DFT results

| formula | symmetry | case | functional | remark | result | experimental value |
|---|---|---|---|---|---|---|
| InY$_3$Te$_6$ | #160 | - | BLYP | doubtful: it includes the strain energy of another functional's geometry | ΔE$_f$ -1.2 eV/atom | - |
| SnInNi$_3$S$_2$ | #166 | +0.75% equibiaxial strain in (0001) | r2SCAN | - | unit-cell parameter a 5.438 Å; unit-cell parameter c 13.27 Å; ρ 6.945 g/cm^3; mean NN distance 2.323 Å; minimum first-shell distance around In 2.712 Å; distance from indium to the furthest atom in its first coordination sphere 2.712 Å | - |
| Mn$_6$Ge$_2$P | #189 | magnetic ordering: ferromagnetic | SCAN+rVV10 | doubtful: it relaxed to a cell whose proportions differ from the given one's by over 8% | near-Fermi-level density of states (DOS, window half-width ≈ 0.2 eV) 0.330 states/eV per atom; spin polarisation near the Fermi level -57.92 %; largest atomic spin magnetic moment 3.262 Bohr magnetons | - |
| Sr$_2$SbI | #166 | - | PBEsol | - | volume per atom 38 Å^3/atom | - |
| Co$_3$Cr | #59 | - | vdW-DF-cx | - | near-Fermi-level density of states (DOS, window half-width ≈ 0.2 eV) 1.065 states/eV per atom; spin polarisation near the Fermi level -3.70 %; largest atomic spin magnetic moment 0.552 Bohr magnetons | - |
| Hg$_3$Mg$_2$S$_4$Se | #119 | - | HSE06 | - | computed bandgap 1.5 eV | - |
| VOCl | - | ultrathin sheet, strained +4.8% along both in-plane axes | r2SCAN | - | mean NN distance 2.149 Å; thickness excluding van der Waals radii 4.977 Å; minimum first-shell distance around Cl 2.404 Å; distance from chlorine to the furthest atom in its first coordination sphere 2.404 Å | - |
| RuBiK$_2$O$_6$ | #225 | - | MS2 | - | near-Fermi-level density of states (DOS, window half-width ≈ 0.2 eV) 0.522 states/eV per atom; spin polarisation near the Fermi level 85.24 %; largest atomic spin magnetic moment 0.727 Bohr magnetons | - |
| Ni$_5$Si | #189 | - | LDA | - | near-Fermi-level density of states (DOS, window half-width ≈ 0.2 eV) 1.240 states/eV per atom | - |
| COS | #160 | - | AFQMC | - | atomization energy per atom 4.942 eV/atom | - |
| Sc2Ge2O7 | C2/m | at 9 GPa | DSH | - | computed E$_g$^dir 7.976 eV | - |
| Ge2STe | Amm2 | - | r²SCAN+rVV10 | - | ρ 5.276 g/cm^3; mean NN distance 2.520 Å; unit-cell parameter a 4.089 Å; length of lattice vector b 4.056 Å; unit-cell parameter c 11.57 Å; average distance from the Ge site to its first coordination shell 2.760 Å | - |
| Li3AsSe4 | P-43m | - | MACE-MPA-0 (machine-learned potential) | - | VRH shear modulus G 9.50 GPa; polycrystalline Young's modulus (Hill) 24.43 GPa; second-order elastic constant C$_{11}$ 29.08 GPa; second-order elastic constant C$_{12}$ 13.89 GPa; second-order elastic constant C$_{44}$ 11.05 GPa; Poisson's ratio (Hill) 0.285 | - |
| Pt$_2$Ta | #227 | - | EAM (force field) | - | VRH shear modulus G 43.30 GPa; polycrystalline Young's modulus (Hill) 120.7 GPa; second-order elastic constant C$_{11}$ 235.3 GPa; second-order elastic constant C$_{12}$ 164.7 GPa; second-order elastic constant C$_{44}$ 49.64 GPa; Poisson's ratio (Hill) 0.393 | - |
| TaNb6VC4 | P3m1 | - | PET-OMAD-S (machine-learned potential) | - | wavenumber of the lowest-lying optical phonon at the Brillouin zone centre (negative if imaginary) 28.84 cm-1 | - |
| C4Cl3CoO4Pb | R3 | on the lattice of C4Cl3CoO4Sn | MGGAC | - | computed bandgap 2.5 eV | - |
| Mo$_4$Ti$_3$ | #139 | under 2.5 GPa pressure | optB88-vdW | - | near-Fermi-level density of states (DOS, window half-width ≈ 0.2 eV) 1.085 states/eV per atom | - |
| GaB$_2$N$_2$P | #156 | - | PET-OMAD-S (machine-learned potential) | - | VRH shear modulus G 102.5 GPa; polycrystalline Young's modulus (Hill) 263.4 GPa; second-order elastic constant C$_{11}$ 311.3 GPa; second-order elastic constant C$_{12}$ 170.4 GPa; second-order elastic constant C$_{13}$ 81.61 GPa; second-order elastic constant C$_{33}$ 574.5 GPa | - |
| Au$_2$V | #63 | - | MACE-MPA-0 (machine-learned potential) | doubtful | volume per atom 17 Å^3/atom | volume 15.93 Å³/atom (diffraction) |
| Cu$_3$NiRuCo$_2$ | #38 | - | MACE-MPA-0 (machine-learned potential) | - | volume per atom 12 Å^3/atom | - |
| Xe | #229 | - | LDA | - | volume per atom 51 Å^3/atom | - |
| hexagonal Gd$_2$O$_3$ | #164 | +0.5% equibiaxial strain in (10-10) | HSE06+BSE | doubtful | binding energy E$_b$ of the lowest-energy direct exciton 0.782 eV | - |
| Al$_4$NPAs$_2$ | #156 | - | GFN1-xTB (tight binding) | - | wavenumber of the lowest-lying optical phonon at the Brillouin zone centre (negative if imaginary) 33.93 cm-1 | - |
| orthorhombic IrSi | - | - | LDA | - | near-Fermi-level density of states (DOS, window half-width ≈ 0.4 eV) 0.425 states/eV per atom | - |
| Ba2HFBr2 | P-4m2 | - | PBEsol | - | second-order elastic constant C$_{13}$ 30.21 GPa; second-order elastic constant C$_{33}$ 49.20 GPa; second-order elastic constant C$_{44}$ 19.17 GPa; Poisson's ratio (Hill) 0.294; longitudinal wave velocity of the polycrystalline aggregate 3.510 km s⁻¹; speed of sound (shear waves, polycrystal) 1.897 km s⁻¹ | - |
| Li2SnF6 | P321 | +1% biaxial strain in the (10-10) plane | HSE06 | doubtful | hole effective mass (harmonic mean over directions) 9.130 m0 | - |
| Pt$_4$FeNi$_3$ | #123 | - | PBEsol | - | volume per atom 13 Å^3/atom | - |
| CrTi$_4$CN$_4$ | #107 | - | MS0 | - | near-Fermi-level density of states (DOS, window half-width ≈ 0.2 eV) 0.296 states/eV per atom; spin polarisation near the Fermi level -21.50 %; largest atomic spin magnetic moment 2.455 Bohr magnetons | - |
| Ba2CuOsO6 | I4/m | -1.5% biaxial strain in the (001) plane | r2SCAN | - | computed bandgap 0.0 eV | - |
| Hg$_3$S$_2$Te | #9 | P1 ordering | r2SCAN | - | ρ 7.566 g/cm^3; mean NN distance 2.610 Å; unit-cell parameter a 7.517 Å; length of lattice vector b 13.07 Å; unit-cell parameter c 7.513 Å; conventional-cell β 109.3 ° | - |
| CsRbNa2Cd2O4 | C2 | -1.2% biaxial strain in the (001) plane | PBEsol | - | volume per atom 18 Å^3/atom | - |
| Pt$_6$CrV | #123 | -0.75% equibiaxial strain in (001) | r2SCAN | - | volume per atom 15 Å^3/atom | - |